Calculated properties

When tetragonal BiFS in P4/nmm, No. 129 is calculated with PET-OMAD-S+D3(BJ) (machine-learned potential), the mean atomic volume is 17.1 Å3/atom. When monoclinic ordered SrCaMg₀.₅Cd₀.₅P₂ in Cm, No. 8 (under uniaxial strain of +1% in the [100] direction) is calculated with MACE-MPA-0+D3(BJ) (machine-learned potential), the mean atomic volume is 23.8 Å3/atom. When trigonal AlCuF₆Rb in P312, No. 149 is calculated with MS-B86bl, the mean atomic volume is 16.6 Å3/atom. When Mg2PdO3 in Immm is calculated with vdW-DF, the mean atomic volume is 10.9 Å3/atom. When tetragonal Pd₆SbTe₂ in I4mm, No. 107 (biaxially strained by -0.5% in the (001) plane) is calculated with r2SCAN+rVV10, the mean atomic volume is 18.8 Å3/atom. We ran r2SCAN meta-GGA on Ga4PAsBiSb in Pm and found that its mean atomic volume is 25.7 Å3/atom. When orthorhombic Hf₂OSn in Fdd2, No. 43 (at 4 gigapascals) is calculated with PET-OMat-S (machine-learned potential), the mean atomic volume is 17.7 Å3/atom. When Th2FeSnN2As2 in P-4m2 is calculated with rSCAN, the mean atomic volume is 19.6 Å3/atom. When orthorhombic Cu₃NiRu₂W₂ in Cmmm, No. 65 is calculated with DFT (PBEsol), the mean atomic volume is 12.8 Å3/atom. We ran DFT (PBEsol) on hexagonal Pt₂SnY in P6₃/mmc, No. 194 and found that its mean atomic volume is 19.7 Å3/atom. We ran DFT-LDA on Ba2SrWO6 in C2/m (+1.5% biaxial strain in the (010) plane) and found that its mean atomic volume is 15.5 Å3/atom. We ran MACE-MPA-0 (machine-learned potential) on Sr2PtO4 in Cmmm and found that its mean atomic volume is 17.0 Å3/atom. When tetragonal Cd₄CuPd₅ in P4/mmm, No. 123 (under uniaxial strain of +1.5% in the [110] direction) is calculated with PET-OMAD-S (machine-learned potential), the mean atomic volume is 15.9 Å3/atom. Measurements on O6Ta2V (P42/mnm) find a volume of 11.05 Å³/atom (diffraction). When tetragonal O₆Ta₂V in P4₂/mnm, No. 136 is calculated with DFT (PBEsol) (remark: not the ground state), the mean atomic volume is 11.3 Å3/atom. Experiment gives La3Ni2O6 (I4/mmm) at ambient pressure a volume of 13.83 Å³/atom (298 K, diffraction). We ran r2SCAN meta-GGA on La3Ni2O6 in I4/mmm (at 4 GPa) and found that its mean atomic volume is 13.4 Å3/atom. We ran r2SCAN meta-GGA on monoclinic BBaLaS₄ in C2/m, No. 12 and found that its mean atomic volume is 24.6 Å3/atom.